Computed values

At the BEEF-vdW level, tetragonal TlInTe2 (I4/mcm) shows a calculated min. direct gap of 0.90 eV.

Experiment gives PbTe (Fm-3m) a smallest direct gap of 0.32 eV (rocksalt, 300 K). At the HSE06 level, rock-salt PbTe (Fm-3m) shows a calculated min. direct gap of 1.17 eV.

According to PBE0, monoclinic ZrSe3 (P21/m) has a calculated min. direct gap of 2.03 eV.

At the HSE06 level, hambergite (Be2(BO3)(OH)) shows a calculated min. direct gap of 7.72 eV.

When Cr2O3 (corundum, R-3c) is measured, the smallest direct gap is 3.2 eV (film, 300 K, UV-Vis-IR absorption). According to PBE0, eskolaite (Cr2O3) has a calculated min. direct gap of 5.38 eV.

Experiment gives ZnMoO4 (P-1) an optical gap of 3.96 eV (roughly, as the cut-off of a 2 mm thickness, at an unstated temperature, by optical transmission, on a single crystal). According to revPBE+D3, ZnMoO4 (P-1) (remark: D3 may have made this false) has a calculated min. direct gap of 3.61 eV.

At the r2SCAN0 level, monoclinic K2Sn2S5 (C2/c) shows a calculated min. direct gap of 3.62 eV.

Measurements on SrS (Fm-3m) find a smallest direct gap of 4.83 eV (NaCl structure, 2 K, at X). According to r2SCAN-L, rock salt SrS (Fm-3m) has a calculated min. direct gap of 3.23 eV.